Simulation summary

At the r²SCAN level, HfNbSe₈Zr₂ in C2/m (+2% (100) biaxial strain) shows a computed electronic band gap of 0.00 eV. At the HSE06 level, CdGdGe₂Pt in I-4m2 shows a formation energy per atom of -0.64 eV/atom. At the TASK level, LiNaNb₂S₄ in P-3m1 shows a hole effective mass (harmonic mean over directions) of 0.609 m_e. According to r²SCAN, BaBi₂O₆Zr in R-3 has a theoretical density of 7.016 g/cm³, a mean nearest-neighbour distance of 2.203 Å, a unit-cell parameter a of 6.431 Å, a c-axis lattice parameter of 14.72 Å and an average nearest-neighbor distance at the 6-coordinate Ba site of 2.658 Å. According to r²SCAN, BaO in P63/mmc (at 2 GPa) has a computed electronic band gap of 2.53 eV. Experimentally, BaO (Fm-3m) at ambient pressure has a band gap of 4.2 eV (single crystal). At the PBEsol level, AsPd₅Zn in P4/mmm shows an elastic stiffness constant C33 of 229.4 GPa, an elastic stiffness constant C44 of 76.74 GPa, a Hill-averaged Poisson ratio of 0.344, a polycrystalline longitudinal sound velocity of 4.934 km/s, a vt (polycrystal) of 2.406 km/s and a Debye temperature derived from elastic moduli of 325.9 K. At the PET-OMat-S (machine-learned potential) level, AgNiP in F-43m shows a formation energy per atom of 0.07 eV/atom. At the LAK level, ScTi5 in P-62m (on the lattice of ScHf5) shows an electronic DOS in a window of about ±0.2 eV centered on the Fermi energy of 1.230 states/eV per atom. At the PBEsol level, Li2GaAlSe2S2 in C2 shows a V/N of 20.9 Å³ per atom. At the Stillinger-Weber (force field) level, Cd₂Hg₂Se₅Zn in R3m (+1.2% (10-10) biaxial strain) (remark: without LO-TO splitting) shows a highest optical phonon frequency at Γ of 305 cm-1. At the HSE06 level, InMoNi₆ in P4/mmm shows an electronic DOS in a window of about ±0.2 eV centered on the Fermi energy of 0.633 states/eV per atom. At the MACE-MPA-0 (machine-learned potential) level, BaAuIn5 in P4/mmm (remark: without LO-TO splitting) shows a highest optical phonon frequency at Γ of 127 cm-1. At the PBEsol level, AgIn₂PSe₂ in I-4m2 (+1% biaxial strain in (001), no Poisson relaxation) shows an elastic strain energy of 1.997 meV per atom and an average in-plane stress (σxx + σyy)/2 (tensile > 0) of 1.174 GPa. According to HSE06, CuGeY in P6₃mc has a computed electronic band gap of 0.00 eV. At the PET-MAD-S 1.6 (machine-learned potential) level, InNb₂Ru₃ in P4/mmm shows a wavenumber of the lowest-lying optical phonon at the Brillouin zone centre (negative if imaginary) of 83.43 cm-1. At the r²SCAN level, Ag₂CuMg in Pmm2 shows a wavenumber of the lowest-lying optical phonon at the Brillouin zone centre (negative if imaginary) of 102.8 cm-1. According to PBEsol+DMFT, Li2InRhO4 in P2/m has a largest persistent d-electron local moment in the paramagnet of 0.056 Bohr magnetons and a maximum short-time (τ = 0) d-shell moment of 0.992 Bohr magnetons. At the BEEF-vdW level, Ru₃V₂Zn in P4/mmm shows a formation energy per atom of -0.30 eV/atom. According to r²SCAN, AsHgI₃Zn₂ in Pm (+2.4% (010) biaxial strain) has a wavenumber of the lowest-lying optical phonon at the Brillouin zone centre (negative if imaginary) of 24.01 cm-1. According to SevenNet-0 (machine-learned potential), gadolinium orthogallate in C2/m (remark: doubtful: the cell and its end members may not have kept one structure) has a mixing enthalpy with respect to C2/m Ga₂O₃ and C2/m Gd₂O₃ of 110.8 meV per atom. According to RPA@r2SCAN, CaGePtSi₂ in I4mm has a formation energy per atom of -0.53 eV/atom. At the EAM (force field) level, Fe₈MoW in Cmmm shows a Hill shear modulus of 86.36 GPa, an E_Hill of 224.2 GPa, a largest normal-mode wavenumber at the simulation cell's Brillouin-zone center of 304.1 cm-1, a mixing enthalpy with respect to I4/mmm MoFe₄ and I4/mmm WFe₄ of 5.468 meV per atom, a Hill-averaged Poisson ratio of 0.298 and a polycrystalline longitudinal sound velocity of 5.564 km/s. At the HSE06 level, InLa₃O in P4/mmm (remark: without LO-TO splitting) shows a highest optical phonon frequency at Γ of 318 cm-1. At the r²SCAN level, cadmium cyanamide in R-3m (-1.5% uniaxial strain parallel to [11-20]) shows a wavenumber of the lowest-lying optical phonon at the Brillouin zone centre (negative if imaginary) of 191.1 cm-1, a relative permittivity εr (electronic contribution, averaged over directions) of 4.150 and a long-wavelength refractive index n∞ averaged over polarisation directions of 2.037. At the PBEsol on HSE06 bands + spin-orbit coupling level, CdMgS₂ in P-4m2 shows a directionally averaged electron mobility at 300 K of 249.0 cm²/Vs, an in-plane (basal) electron mobility at 300 K of 251.3 cm²/Vs, a 300 K electron mobility along the crystallographic c-axis of 244.4 cm²/Vs, a direction-averaged hole drift mobility at 300 K of 19.16 cm²/Vs, a mobility of holes parallel to the basal plane at T = 300 K of 20.20 cm²/Vs and a hole mobility μh along [001] at 300 K of 17.09 cm²/Vs. At the r2SCAN+rVV10 level, Pt₂S₂Te₄Zr in P3m1 (at 0.5 GPa) shows a wavenumber of the lowest-lying optical phonon at the Brillouin zone centre (negative if imaginary) of 26.62 cm-1. At the r²SCAN level, molybdenum triselenide in P6₃22 (remark: doubtful: the cell's symmetry or starting geometry may have kept it from a lower structure; without LO-TO splitting) shows a highest optical phonon frequency at Γ of 277 cm-1. At the r²SCAN level, Al₂In₂N₃Sb in Pm (+1.5% (100) biaxial strain) shows a wavenumber of the lowest-lying optical phonon at the Brillouin zone centre (negative if imaginary) of 63.26 cm-1. At the r²SCAN level, α-silver gallium oxide shows a V/N of 12.0 Å³ per atom. Experiment gives AgGaO2 (Pna21) a volume of 13.59 Å³/atom (293 K, diffraction). According to r²SCAN, As₂B₂BaO₇ in R32 has a theoretical density of 4.538 g/cm³, a mean nearest-neighbour distance of 1.631 Å, a unit-cell parameter a of 4.933 Å, a c-axis lattice parameter of 21.91 Å and an average nearest-neighbor distance at the 3-coordinate As site of 1.779 Å. At the LDA level, AsBiPSbTi₄ in P2/m (+1.5% (001) biaxial strain) shows a computed electronic band gap of 0.00 eV. At the HSE06 level, zinc blende magnesium selenide (+3% (001) biaxial strain) shows a computed direct band gap of 3.408 eV. In experiments on unstrained MgSe (zinc blende, F-43m), the band gap is 4.05 eV (300 K).